{"formula": "cubic barium metatitanate", "sg": "Pm3̄m", "case": "with the lattice vectors of PbTiO₃", "xc": "optB86b-vdW", "calculated smallest valence-to-conduction band gap at the same k-point [eV]": 1.896, "observed": "unstrained BaTiO3 (Pm-3m): band gap 3.41 eV (thermal gap from high-temperature equilibrium conductivity (above 600 C), conductivity minimum vs PO2)"}
{"formula": "VCr₂", "sg": "P3̄m1", "xc": "GGA-PBEsol", "mean atomic volume [Å³/atom]": 12.0}
{"formula": "KYS₂", "sg": "R3̄m", "xc": "HSE06@PBE", "calculated energy gap [eV]": 3.43, "observed": "KYS2 (R-3m): band gap 4.01 eV (doped, band edge in photoluminescence excitation)"}
{"formula": "TaAsCl", "sg": "P3̄m1", "xc": "PBE+D3(BJ)", "density of states N(E) averaged over approximately EF ± 0.4 eV [states/eV per atom]": 0.439, "energy per atom referenced to the P6̄m2-ordered phase with 33% unlike pairs [meV/atom]": -14.88}
{"formula": "IrRu₃O₈", "sg": "Cmmm", "xc": "GGA-PBE", "density of states N(E) averaged over approximately EF ± 0.4 eV [states/eV per atom]": 0.581}
{"formula": "cotunnite (PbCl2)", "sg": "Pnma", "case": "+2.25% biaxial strain in the (010) plane", "xc": "GGA-PBE", "mean atomic volume [Å³/atom]": 29.0, "observed": "unstrained PbCl2 (Pnma): volume 25.91 Å³/atom (diffraction)"}
{"formula": "double perovskite Cs₂InSbBr₆", "case": "biaxially strained by -1% in the (111) plane", "xc": "GGA-PBEsol", "ΔE vs. the undeformed cell [meV/atom]": 0.429, "mean biaxial stress (tension positive) [GPa]": -0.172}
{"formula": "hcp Ag", "sg": "P63/mmc", "case": "started as hcp", "xc": "SevenNet-0 (machine-learned potential)", "mean atomic volume [Å³/atom]": 18.1, "observed": "volume 17.81 Å³/atom (diffraction)"}
{"formula": "SmCo₁₂B₆", "sg": "R3̄m", "xc": "GGA-PBE", "remark": "4f levels left out", "calculated Eg sampled on the k-grid (possibly larger than the full-zone gap, set to 0 when less than 0.1 eV) [eV]": 0.00}
{"formula": "LiCuO₂", "sg": "Cmcm", "xc": "GGA-PBEsol", "energy relative to the C2/m phase [meV/atom]": 58.84}
{"formula": "rutile titanium(IV) oxide", "sg": "P4₂/mnm", "case": "biaxially strained by -1% in the (001) plane", "xc": "r²SCAN", "harmonic mean of the directional hole effective masses [m0]": 2.074, "ΔE vs. the undeformed cell [meV/atom]": 2.823, "mean biaxial stress (tension positive) [GPa]": -3.972, "observed": "unstrained TiO2 (anatase, I41/amd): hole mass 0.8 m_e"}
{"formula": "Ni3S4", "sg": "Fd-3m", "case": "+3% uniaxial strain along [111]", "xc": "optB88-vdW", "density of states N(E) averaged over approximately EF ± 0.4 eV [states/eV per atom]": 0.622}
{"formula": "BaNbMnBi₂", "sg": "I4̄m2", "xc": "optB88-vdW", "magnetic moment per atom [Bohr magnetons per atom]": 0.38}
{"formula": "Ca₂TiMnO₆", "sg": "Fm3̄m", "case": "with the lattice vectors of Sr₂TiMnO₆", "xc": "GGA-PBE", "magnetic moment per atom [Bohr magnetons per atom]": 0.30}
{"formula": "ordered Hf₀.₂₅Ti₀.₇₅O₂", "sg": "Cm", "xc": "MACE-MPA-0 (machine-learned potential)", "remark": "doubtful", "mean atomic volume [Å³/atom]": 13.0}
{"formula": "AgZn", "sg": "R3̄m", "xc": "WC", "remark": "doubtful: it includes the strain energy of another functional's geometry", "ΔE relative to the CsCl-type structure [meV/atom]": 18.30}
{"formula": "WCr₂B₃", "sg": "Amm2", "case": "biaxially strained by +1% in the (001) plane", "xc": "GGA-PBEsol", "density of states N(E) averaged over approximately EF ± 0.4 eV [states/eV per atom]": 0.656, "ΔE vs. the undeformed cell [meV/atom]": 3.368, "mean biaxial stress (tension positive) [GPa]": 6.064}
{"formula": "BiSbTe₃", "case": "nanosheet", "xc": "revPBE+D3(BJ)", "valence band maximum below the vacuum level [eV]": 4.81}
{"formula": "GeSb₂STe₃", "case": "nanosheet", "xc": "HSE", "calculated smallest valence-to-conduction band gap at the same k-point [eV]": 0.744}
{"formula": "ordered GaTe₀.₅Se₀.₅", "sg": "P3m1", "xc": "r2SCAN+D3(BJ)", "remark": "doubtful", "ν (Hill average)": 0.223}
{"formula": "Ir₂Pt₂GeSi₃", "sg": "Pm", "xc": "r²SCAN", "length of lattice vector a [Å]": 5.481, "lattice constant b [Å]": 3.583, "unit-cell edge length c [Å]": 6.110, "crystallographic density Dx [g/cc]": 12.89, "avg. NN distance rNN [Å]": 2.414, "lattice angle β of the conventional cell [degrees]": 90.64}
{"formula": "TlLiI₂", "sg": "P4/mmm", "xc": "HSE", "calculated energy gap [eV]": 2.19}
{"formula": "ZrSi₂O₆", "sg": "C222", "xc": "r²SCAN", "remark": "doubtful: it includes the strain energy of another functional's geometry", "enthalpy of formation [eV per atom]": -3.17}
{"formula": "In₄Al₂NSb₅", "sg": "P3m1", "xc": "GGA-PBEsol", "density of states N(E) averaged over approximately EF ± 0.4 eV [states/eV per atom]": 0.162}
{"formula": "Al2SeS", "case": "sheet, +1% biaxial strain in its plane", "xc": "HSE06@PBE", "calculated energy gap [eV]": 2.79}
{"formula": "ordered Mg₀.₇₅Zn₀.₂₅O", "sg": "C2/m", "case": "+6.75% shear deformation between [100] and [010]", "xc": "GGA-PBE", "remark": "doubtful", "harmonic mean of the directional hole effective masses [m0]": 1.254}
{"formula": "B₃NAsSb", "sg": "P3m1", "xc": "GGA-PBEsol", "remark": "doubtful: the result may have an error that comes from the set-up or the analysis", "d_avg (B site to first-shell neighbours) [Å]": 2.002}
{"formula": "MgZnSi₂N₄", "sg": "P2₁", "xc": "PBE+D3(BJ)", "electron band mass [m0]": 0.35}
{"formula": "TaWSSe3", "sg": "P3m1", "case": "-3.6% biaxial strain in the (11-20) plane", "xc": "rVV10", "length of lattice vector a [Å]": 3.320, "unit-cell edge length c [Å]": 12.32, "crystallographic density Dx [g/cc]": 8.710, "avg. NN distance rNN [Å]": 2.525, "minimum distance from Ta to its nearest neighbors [Å]": 2.575, "largest Ta–ligand distance in the first coordination shell [Å]": 2.613}
{"formula": "antimonic oxide (Sb₂O₅)", "sg": "P2₁/c", "case": "biaxially strained by +1.6% in the (100) plane", "xc": "r²SCAN", "remark": "doubtful", "harmonic mean of the directional hole effective masses [m0]": 1.172}
{"formula": "Pt₆GeSi₂", "sg": "P6̄", "xc": "SCAN", "remark": "doubtful: it includes the strain energy of another functional's geometry", "enthalpy of formation [eV per atom]": -0.63}
{"formula": "Sn2Si4C3Ge3", "sg": "P3m1", "case": "at 4 GPa", "xc": "r²SCAN", "density of states N(E) averaged over approximately EF ± 0.4 eV [states/eV per atom]": 0.247}